Simulation summary

According to LDA, ordered Hf0.25Zr0.75Se2 [No. 215] (under 0.5 GPa) has a volume per atom of 22.6 Å³/atom. According to PET-OMat-S (machine-learned potential), B2NSb [No. 160] has a volume per atom of 12.1 Å³/atom. At the LDA level, Al2CdO6Sn [No. 187] (under 9 GPa) shows a volume per atom of 11.3 Å³/atom. According to GGA-PBE, ordered In0.5GaAl0.5O3 [No. 8] has a volume per atom of 11.6 Å³/atom. According to PBE+D3(BJ), FeNbTe3 [No. 11] (non-spin-polarized) has a volume per atom of 23.4 Å³/atom. When BaSn (Cmcm) is measured, the volume is 38.53 Å³/atom (diffraction). According to GGA-PBEsol, BaSn [No. 63] has a volume per atom of 38.4 Å³/atom. According to GGA-PBE, AlIn2PSb2 [No. 12] has a volume per atom of 26.7 Å³/atom. According to PBE+U, Cu2ScGaO4 [P-3m1] has a volume per atom of 12.3 Å³/atom. At the LDA level, MoSTe [No. 160] shows a volume per atom of 20.1 Å³/atom. Measurements on Cd2SnO4 (Pbam) find a volume of 12.51 Å³/atom (diffraction). According to r²SCAN, inverse spinel Cd2SnO4 [Imma] has a volume per atom of 14.1 Å³/atom. According to r²SCAN, Na2SrSiS4 [I-42m] has a volume per atom of 23.4 Å³/atom. At the PET-OMat-S (machine-learned potential) level, CGeSi2 [No. 8] (under 8 GPa) shows a volume per atom of 14.4 Å³/atom. According to SevenNet-l3i5+D3(BJ) (machine-learned potential), O6Si2Sn [No. 5] has a volume per atom of 13.9 Å³/atom. According to SevenNet-l3i5 (machine-learned potential), Ge2NiTi [No. 31] (under biaxial strain of -1.5% in the (001) plane) (remark: doubtful: it relaxed to a cell whose proportions differ from the given one's by over 8%) has a volume per atom of 14.6 Å³/atom. At the GGA-PBEsol level, AsIn3NP [No. 44] shows a volume per atom of 22.5 Å³/atom. When unstrained TiFeO3 (R-3) is measured, the volume is 10.53 Å³/atom (diffraction). At the MACE-MPA-0 (machine-learned potential) level, ilmenite TiFeO3 [R-3] (-1.2% biaxial strain in the (0001) plane) shows a volume per atom of 10.9 Å³/atom. At the GGA-PBE level, CaSrHfSnO6 [Pmmm] shows a volume per atom of 13.9 Å³/atom. At the PET-OMAD-S (machine-learned potential) level, GaAlNAs [P3m1] shows a volume per atom of 16.5 Å³/atom. According to PET-OMAD-S (machine-learned potential), Au8S [No. 71] (initially of Imm2 symmetry) has a volume per atom of 18.2 Å³/atom. At the MACE-MPA-0+D3(BJ) (machine-learned potential) level, ordered Cd0.5Zn0.5SnO3 [No. 146] shows a volume per atom of 12.4 Å³/atom. Measurements on unstrained Au2Pb (Fd-3m) find a volume of 20.75 Å³/atom (diffraction). At the PET-OMat-S (machine-learned potential) level, Au2Pb [No. 227] (under biaxial strain of +2% in the (001) plane) shows a volume per atom of 22.3 Å³/atom. At the GGA-PBEsol level, wurtzite AlP [No. 186] shows a volume per atom of 20.4 Å³/atom. At the GGA-PBE level, CoO3Sb [No. 146] shows a volume per atom of 12.1 Å³/atom. At the PBEsol+D3 level, AsIn3PSb [No. 44] (under biaxial strain of -0.75% in the (001) plane) shows a volume per atom of 28.9 Å³/atom. According to SevenNet-0 (machine-learned potential), ordered CdHf0.5Zr0.5O3 [No. 123] has a volume per atom of 14.0 Å³/atom. Experiment gives CSi (R3m) a volume of 10.33 Å³/atom (diffraction). At the Tersoff (force field) level, CSi [No. 8] shows a volume per atom of 10.7 Å³/atom. According to GGA-PBEsol, AlBiO6ScTi [No. 146] (under biaxial strain of +0.8% in the (0001) plane) has a volume per atom of 11.4 Å³/atom. According to GGA-PBEsol, W5Mo2 [I4/mmm] (-1.2% biaxial strain in the (001) plane) has a volume per atom of 15.5 Å³/atom. According to LDA, CuPt-ordered In0.5Ga0.5As [No. 160] has a volume per atom of 24.9 Å³/atom. At the GGA-PBEsol level, GeMgN4SiSn [No. 8] shows a volume per atom of 12.6 Å³/atom. Experiment gives AsZr (P63/mmc) a volume of 20.16 Å³/atom (diffraction). According to LDA, AsZr [No. 225] has a volume per atom of 19.2 Å³/atom. In experiments on AgORb (I4/mmm), the volume is 23.74 Å³/atom (diffraction). At the r²SCAN level, AgORb [No. 139] (initial space group I-4) shows a volume per atom of 24.4 Å³/atom.